Simulation summary

## YCo$_2$Si$_2$ (I4/mmm)
r2SCAN results
volume: 14.4 Å³/atom

## Sc$_2$Fe$_3$Si (P6$_3$/mmc)
r2SCAN results
volume: 14.5 Å³/atom

## Na2CaZn3As4 (P21/m)
r2SCAN+rVV10 results
volume: 20.2 Å³/atom

## Sc$_4$Ge$_4$B$_3$ (R3m)
r2SCAN results
volume: 15.3 Å³/atom

## NiCN$_2$ (P6$_3$/mmc)
PBE results
volume: 9.9 Å³/atom
measured: volume = 9.98 Å³/atom (293 K, diffraction)

## Re$_4$Os$_5$Pd (Amm2), spin polarisation off
r2SCAN results
volume: 14.3 Å³/atom

## CsRb$_2$HfF$_7$ (P4/mbm)
r2SCAN results
volume: 19.5 Å³/atom

## Lu$_2$Os$_3$Al (P6$_3$/mmc), spin polarisation off
r2SCAN results
volume: 17.3 Å³/atom

## Mo$_2$O$_3$ (R$\bar{3}$c)
HSE06 results
volume: 10.2 Å³/atom

## NaAgF$_4$ (C2/m)
r2SCAN results
volume: 14.5 Å³/atom
measured: NaAgF4 (I4/mcm): volume = 13.50 Å³/atom (diffraction)

## SrIrSi$_2$As (I4mm)
r2SCAN results
volume: 19.0 Å³/atom

## Pr$_2$PdTiO$_6$ (P2$_1$/c)
r2SCAN results
volume: 12.9 Å³/atom

## CuScO$_3$ (R3c)
r2SCAN results
volume: 10.4 Å³/atom

## rhombohedral BiFeO$_3$ (R3c)
r2SCAN+U results
volume: 12.5 Å³/atom
measured: volume = 12.48 Å³/atom (diffraction)

## LaNiGeN (P4/nmm)
r2SCAN results
volume: 16.0 Å³/atom

## Cs$_2$PbZnF$_6$ (Fm$\bar{3}$m)
PBE0 results
volume: 18.5 Å³/atom

## NaNdO$_2$ (I4$_1$/amd)
r2SCAN results
volume: 15.4 Å³/atom

## Th$_2$GeO$_6$ (Ccce)
r2SCAN results
volume: 13.4 Å³/atom

## Bi$_2$O$_3$ (Pmc2$_1$), spin polarisation off
r2SCAN results
volume: 16.0 Å³/atom
measured: Bi2O3 (P-421c): volume = 16.91 Å³/atom (diffraction)

## Zr$_3$Re$_3$Si$_2$B (P$\bar{6}$2m)
r2SCAN results
volume: 15.2 Å³/atom

## LiCoMnO$_4$ (P4$_1$22)
r2SCAN+U results
volume: 9.3 Å³/atom

## CsLa$_2$Br$_4$Cl (P4/mbm)
HSE06+D3 results
volume: 31.8 Å³/atom

## NiZr$_3$S$_6$ (R$\bar{3}$)
r2SCAN results
volume: 19.7 Å³/atom

## LiBaVO$_4$ (P6$_3$)
r2SCAN+rVV10 results
volume: 15.1 Å³/atom